DFT results

When GeSnS2Se2 in P3m1 is calculated with PBE+D3(BJ), the average volume per atom is 22.4 Å³ per atom.

We ran GGA-PBEsol on Hf3ZrO8 in I-42m (remark: doubtful: it includes the strain energy of another functional's geometry) and found that its E_f is -3.64 eV per atom.

When VAsO5 in Pmn21 (-1.5% biaxial strain in the (001) plane) is calculated with PET-OMat-S+D3(BJ) (machine-learned potential), the average volume per atom is 13.0 Å³ per atom. When unstrained VAsO5 (P21/c) is measured, the volume is 11.92 Å³/atom (298 K, diffraction).

We ran LDA on KAlZr2O6 in Amm2 (remark: doubtful) and found that its harmonic average of the effective mass of holes over crystal directions is 2.363 m0.

We ran PW91 on YNbO4 in P2/c and found that its calculated direct band gap is 3.755 eV. In experiments on YNbO4 (C2/c), the optical gap is 4.4 eV (at an unstated temperature, from Tauc plots of transmittance, on a single crystal).

We ran r²SCAN on the potassium tantalum niobium oxide K2TaNbO6 in R3m ((0001) in-plane biaxial strain of +2.25%, no out-of-plane cell relaxation) and found that its me* is 1.25 m0.

We ran PET-OMat-S (machine-learned potential) on Cu3Se2Te in P3m1 (under biaxial strain of +1% in the (0001) plane) and found that its strain energy Es is 1.508 meV atom⁻¹ and its average in-plane stress (tensile positive) is 1.127 GPa.

We ran GGA-PBEsol on 4H-zinc sulphide ((0001) in-plane biaxial strain of +1.6%, no out-of-plane cell relaxation) and found that its average nearest-neighbor distance is 2.340 angstrom, its d_min(Zn–first shell) is 2.337 angstrom and its distance from zinc to the furthest atom in its first coordination sphere is 2.348 angstrom.

When the gallium aluminum oxide Ga3AlO6 in Cm (under biaxial strain of -0.5% in the (010) plane) is calculated with GGA-PBEsol (remark: doubtful), the harmonic average of the effective mass of holes over crystal directions is 3.193 m0.

We ran r²SCAN on the iron tin vanadium oxide FeSnVO6 in P4_2nm and found that its largest local magnetic moment (spin contribution) is 4.100 Bohr magnetons.

When lithium nitrate in R-3c is calculated with GGA-PBEsol, the static relative permittivity is 7.0.

We ran AM05 on Pb2SeTe in P4/mmm and found that its average volume per atom is 31.4 Å³ per atom.

When normal spinel magnesium orthostannate is calculated with GGA-PBEsol, the calculated band-gap energy is 2.04 eV.

We ran HSE06@PBE on LuTa3O9 in P21/m (-2.25% biaxial strain in the (100) plane) and found that its calculated band-gap energy is 5.49 eV.

When Zn2SnSiO6 in R3 (under biaxial strain of +2% in the (11-20) plane) is calculated with r²SCAN, the calculated band-gap energy is 2.51 eV.

When cubic STO in Pm-3m is calculated with LDA (remark: doubtful), the static relative permittivity is 617.3. When it is measured, the static permittivity is 300 (cubic).